First-principles data

formula  symmetry  case  method  remark  result  lab value
zinc-blende ZnS  F-43m  -  r²SCAN+D3(BJ)+SOC  -  computed band gap 2.8 eV  band gap = 3.54 eV (β, 300 K)
lead monoselenide (PbSe)  Fm-3m, No. 225  fixed PbS cell  DFT-PBE  without LO-TO splitting  ω_max(Γ) 76 1/cm  unstrained PbSe (NaCl type, Fm-3m): zone-centre TO phonon = 44 cm⁻¹ (77 K)
indium monoiodide (InI)  Cmcm, No. 63  -  DFT-PBEsol  -  lowest zone-center optical phonon frequency (negative if imaginary) 23.57 1/cm  -
spinel magnesium gallium oxide  -  -2% isotropic strain within the (001) plane  DFT-PBEsol  -  static k value 10  unstrained MgGa2O4 (spinel, Fd-3m): static permittivity = 11.7
SnPb3O4  I4mm  +2.4% biaxial strain in the (001) plane, other dimensions held  rev-vdW-DF2  -  mean distance to the closest neighbouring atom 2.291 Å; smallest first-neighbour distance of oxygen 2.240 Å; maximum first-shell O–neighbour separation r_max 2.383 Å  -
ordered Ba0.5Sr0.5Hf0.5Zr0.5O3  P42/mmc, No. 131  -  DFT (r2SCAN)  doubtful: it includes the strain energy of another functional's geometry  energy relative to the ordered F-43m structure 0.255 meV/atom  -
CoPt3Ge4  Pm, No. 6  -  SevenNet-l3i5 (machine-learned potential)  without LO-TO splitting  ω_max(Γ) 244 1/cm  -
lutetium sesquioxide (Lu2O3)  P-4m2, No. 115  fixed Gd2O3 cell  LDA+U  -  computed band gap 1.2 eV  unstrained Lu2O3 (cubic, Ia-3): band gap = 5.8 eV
ilmenite-type ZnSiO3  R-3  +0.75% uniaxial strain along [1-100]  MACE-MPA-0 (machine-learned potential)  -  volume 9 Å³/atom  unstrained ZnSiO3 (C2/c): volume = 11.05 Å³/atom (diffraction)
LaYCo4Au4As4  Pm, No. 6  -  DFT-PBEsol  -  DOS near EF (about ±0.4 eV) 0.764 states/eV per atom; electron spin polarization in an energy window around EF -15.52 %; maximum local spin moment 0.500 Bohr magnetons  -
K3SI  R3, No. 146  -  r²SCAN+D4  -  average electron effective mass 0.39 m_0  -
Ce2TeS  P4/mmm  -  DFT-PBEsol  -  E_form -1.5 eV per atom  -
In4SbAs3  P3m1  -  PBEsol0  -  computed Eg^dir 0.728 eV  -
KLaTiO4  P4/nmm  at 7.5 GPa  DFT-PBEsol  -  lowest zone-center optical phonon frequency (negative if imaginary) 65.98 1/cm; ⟨ε∞⟩ 4.644; static refractive index n(0) averaged over directions 2.155; birefringence (ne − no) -0.111  -
dialuminum trisulfide (Al2S3)  Cc, No. 9  -  r²SCAN+rVV10  -  hole effective mass (harmonic mean over directions) 1.418 m_0  -
Zr2Ta3N5  R-3m  -  DFT-PBE  -  volume 11 Å³/atom  -